Simulation summary

A (001)-oriented film of AgCu (about 9 Å thick, with Ni for the outermost Ag) was studied in optB86b-vdW, where its work function equals 4.93 eV.
The (100) surface of Hf3Zr2TiN6 [C2/m] (14.2 Å film) was studied in PBE, where its work function equals 3.07 eV.
a (010)-oriented ordered Zr0.5Ti0.5N surface [C2/m] (9.3 Å film) was studied in PBEsol, where its work function equals 2.76 eV.
Within PBEsol, a (10-11)-oriented GeSb2Te4 surface [R-3m] (3.7 Å film) is found to have a work function of 4.89 eV.
Within r²SCAN+D3(BJ)-ATM, a (100)-oriented Ca3GaAl2Sb surface [Imm2] (4.3 Å film) is found to have a work function of 3.64 eV.
a (11-20)-oriented ordered FeNiAs0.5P0.5 surface [R-3m] (7.4 Å film) was studied in PW91, where its work function equals 4.31 eV.
Within r²SCAN+D3(BJ)+SOC, a 2D sheet of TaSn2S3Se3 [Cm] (2 layers) (remark: doubtful) is found to have a work function of 5.52 eV.
A 2D sheet of SnMoS4 [Cm] (2 layers) was studied in LDA, where its work function equals 6.05 eV.
a (001)-oriented cubic TiC surface (12.9 Å film) was studied in revPBE, where its work function equals 4.38 eV. When it is measured, the work function is 3.8 eV ((001) face, experiment quoted from Oshima et al.).
Within PBE, the (10-10) surface of Sc2YN3 [P-3m1] (8.5 Å film) is found to have a work function of 3.64 eV.
The (10-10) surface of C14 YOs2 [P63/mmc] (9.1 Å film) was studied in PBEsol, where its work function equals 3.22 eV.
a (001)-oriented MnP-type PtSi surface (9.0 Å film) was studied in PBE, where its work function equals 4.80 eV. Experimentally, PtSi (Pnma) has a work function of 4.97 eV.
Within PBEsol, a (010)-oriented ordered BaSi1.5Ge0.5 surface [Imm2] (4.7 Å film) is found to have a work function of 2.30 eV.
A (110)-oriented film of FeCo (about 10 Å thick, with Ti for the outermost Co) was studied in r2SCAN (remark: doubtful), where its work function equals 4.52 eV.
Within LDA, a (10-10)-oriented Co2NiSi6 surface [P-3m1] (13.1 Å film) is found to have a work function of 5.10 eV.
Within r2SCAN, the (110) surface of Al2Pd3 [I4/mmm] (4.4 Å film) is found to have a work function of 4.66 eV.
Within PBEsol, a (11-20)-oriented RuNi surface [R-3m] (5.2 Å film) is found to have a work function of 4.65 eV.
Within PBE, a (110)-oriented film of LiAg2Ge (about 9 Å thick, with Mg for the outermost Ag) is found to have a work function of 3.68 eV.
A (100) film of Ti2BC (about 9 Å thick (on the ordered crystal's own axes), with Hf for the outermost Ti) was studied in PBE, where its work function equals 3.27 eV.
Within PBE, the (11-20) surface of MnTiAsSb [P3m1] (5.6 Å film) is found to have a work function of 4.35 eV.
Within LDA, a (110)-oriented ordered Cs0.25K0.75 surface [P4/mmm] (7.6 Å film) is found to have a work function of 1.10 eV.
a (001)-oriented pyrite-type PtBi2 surface (10.1 Å film) was studied in PBEsol, where its work function equals 4.13 eV.
A (100)-oriented film of ordered PtGe0.5Si0.5 (about 7 Å thick (on the ordered crystal's own axes)) was studied in RPBE, where its work function equals 4.60 eV.
a (100)-oriented VReSi4 surface [C2/m] (11.5 Å film) was studied in r2SCAN, where its work function equals 4.57 eV.
Within PBE, the (001) surface of TaNb2C3 [I4/mmm] (6.7 Å film) is found to have a work function of 3.38 eV.
Within revPBE, a (110)-oriented MgLaAuAl surface [F-43m] (12.7 Å film) is found to have a work function of 3.01 eV.
a (110)-oriented ZrGeSi surface [F222] (4.4 Å film) was studied in PBEsol, where its work function equals 3.85 eV.
Within PBE, a (010)-oriented film of TiSi (about 9 Å thick, with C for the outermost Si) is found to have a work function of 2.85 eV.
Within PBE, the (010) surface of WMo [Imma] (8.9 Å film) is found to have a work function of 4.84 eV.
The (110) surface of TiRuNiAl [P4mm] (8.6 Å film) was studied in PBEsol, where its work function equals 4.59 eV.
A 2D sheet of HfSeTe (under +2% of biaxial strain in its plane) was studied in PBE, where its work function equals 4.69 eV.
a (110)-oriented FeCoPd2 surface [Pmmm] (8.7 Å film) was studied in LDA, where its work function equals 5.26 eV.